Calculated properties

r2SCAN meta-GGA run on VMo4GeB2 (I4/mcm), no spin finished: formation energy = -0.46 eV atom⁻¹
r2SCAN meta-GGA run on NaCl-type SmBi finished: formation energy = -1.19 eV atom⁻¹ [experiment: formation enthalpy -1.119 eV/atom (powder, 300 K, direct isoperibolic reaction calorimetry)]